First-principles data

La3LuAg4O4 in I4mm, no. 107 by r2SCAN+D3(BJ) → volume per atom 19.9 Å3/atom
Na2SICl3Br2 in Fmm2, no. 42 by DD-r2SCANH → calculated direct band gap 2.947 eV
rutile ruthenium oxide, +1.5% uniaxial strain along [100] by HSE06 hybrid DFT → volume per atom 10.2 Å3/atom; vs lab value: unstrained RuO2 (P42/mnm): volume = 10.46 Å³/atom (diffraction)
TiTa3V2N6 in R32 by PET-OMat-S (machine-learned potential) → formation energy from the elements -1.19 eV atom⁻¹
ordered CdSe0.2Te0.8 in I-4m2, no. 119 by DFT (PBEsol) → electron effective mass 0.05 mₑ
In4NP3 in R3m, no. 160, +3% biaxial strain in the (0001) plane by r2SCAN meta-GGA → lattice parameter along the a axis 4.143 Å, c lattice constant 38.87 Å, mass density 4.883 g/cm³, mean NN distance 2.438 Å, shortest center-to-vertex distance in the P coordination polyhedron 2.542 Å, maximum first-shell bond length around phosphorus 2.556 Å
L12 TiPt3 in Pm-3m, -2% uniaxial strain along [111] by r2SCAN meta-GGA → lowest zone-center optical phonon frequency (negative if imaginary) 96.97 cm-1
CaLiScIn in F-43m, no. 216 by DFT (PBEsol) → volume per atom 23.9 Å3/atom
NbSiAs in P4/nmm, no. 129, on the lattice of NbSiSb by r2SCAN+SOC → electronic density of states near the Fermi level (within about 0.2 eV) 0.229 states/eV per atom
YGaAl2N4 in P-42m, no. 111 by DFT-LDA → hole eff. mass (directional harmonic avg.) 1.644 mₑ
ScGaCO in P63mc, no. 186 by DFT (PBEsol) → lowest zone-center optical phonon frequency (negative if imaginary) 88.99 cm-1, orientationally averaged electronic relative permittivity εr,∞ 8.336, isotropically averaged refractive index n(λ → ∞) 2.887, birefringence (ne − no) -0.355
PdCuO2 in C2/m, no. 12 by HSE06 hybrid DFT → calculated band gap Eg 1.01 eV